Computed values

Y3Sb2Te, film, in (10-10) orientation,, ~11 Å thick ({211} of the parent cubic lattice), outermost Y replaced by Lu by DFT-HSE06 -> E_vac − EF 4.20 eV
CaPd4In2, film, in (100) orientation,, roughly 8 angstroms thick, using the ordered phase's crystallographic axes, outermost indium atoms replaced by gallium by EV93 -> E_vac − EF 3.78 eV
ZrPt6Zn5 (Cmmm), (010) surface, 18.0 Å film by DFT-HSE06 -> E_vac − EF 4.55 eV
Hf3Pt2PdZnIn2, film, in (010) orientation,, ~13 Å thick ({10-10} of the parent hexagonal lattice), outermost In replaced by Cd by DFT-HSE06 -> E_vac − EF 4.19 eV
PdNi4 (I4/m, No. 87), (110) facet, thickness t = 8.0 Å by DFT-HSE06 (remark: doubtful: the run may have ended in a false, metastable or unconverged electronic or spin state) -> E_vac − EF 4.11 eV
1T-palladium diselenide (P-3m1, No. 164), (11-20) facet, thickness t = 3.8 Å by rMGGAC -> E_vac − EF 4.55 eV [measured: PdSe2 (puckered pentagonal layered, Pbca): work function 4.88 eV (film, 20 layers, Kelvin probe force microscopy)]
Ta2MoGa2 (P4/mbm, No. 127), (100) facet, thickness t = 13.4 Å by DFT-r2SCAN -> E_vac − EF 4.50 eV
HfVS2Se2, neutral missing selenium atom in a sheet, 36-site supercell by DFT (LDA) (remark: doubtful) -> E_vac − EF 5.39 eV